## Cd3HgS2Se2 in R3m, +3% biaxial strain in the (10-10) plane, other dimensions held
DFT (r2SCAN) results
energy relative to the unstrained structure: 17.79 meV per atom
⟨σ∥⟩ (tension positive): 3.266 GPa

## CaGeTeSe in P2/m
DFT (r2SCAN) results
average electronic part of the relative permittivity: 10.83
directionally averaged long-wavelength refractive index: 3.291

## Cd3Se2Te in Imm2
DFT-PBEsol results
formation enthalpy: -0.50 eV atom⁻¹

## IrPS in P213, +3.6% uniaxial strain along [001]
hybrid DFT (HSE06) results
calculated minimum direct band gap: 3.062 eV
energy relative to the unstrained structure: 25.65 meV per atom
stress along the uniaxial loading direction (positive for tension): 14.79 GPa

## BaPb3Ga4O10 in P1
GW (G0W0 from r²SCAN) results
calculated minimum direct band gap: 3.783 eV

## W4Cu3 in P6/mmm, on the lattice of Nb4Cu3
TASK results
calculated bandgap energy: 0.00 eV

## Si3Ge2Sn in P3m1, -1.6% uniaxial strain along [0001]
GFN1-xTB (tight binding) results
atomic volume: 23.9 Å3/atom

## HfSe2 in Pca21
PBEsol0 results
calculated minimum direct band gap: 2.443 eV
expt.: HfSe2 (1T, P-3m1): smallest direct gap 2.02 eV (reflectivity)

## TiPd2 in I4/mmm, +2% uniaxial strain along [100]
EAM (force field) results
energy relative to the unstrained structure: 0.072 meV per atom
stress along the uniaxial loading direction (positive for tension): 0.067 GPa

## Ir3P3I5Cl in P31m
HSE06+D3(BJ) results
calculated bandgap energy: 0.88 eV

## Ca6PtAg in Amm2, +1.5% uniaxial strain along [010]
DFT (r2SCAN) results
lowest Γ-point phonon frequency excluding acoustic modes (imaginary reported as negative): 56.31 cm^-1

## SnHgS2 in R-3m
MACE-MPA-0 (machine-learned potential) results
Hill-averaged shear modulus GH: 9.86 GPa
E_VRH: 25.15 GPa
c11: 71.91 GPa
c12: 23.92 GPa
c13: 4.63 GPa
c33: 14.00 GPa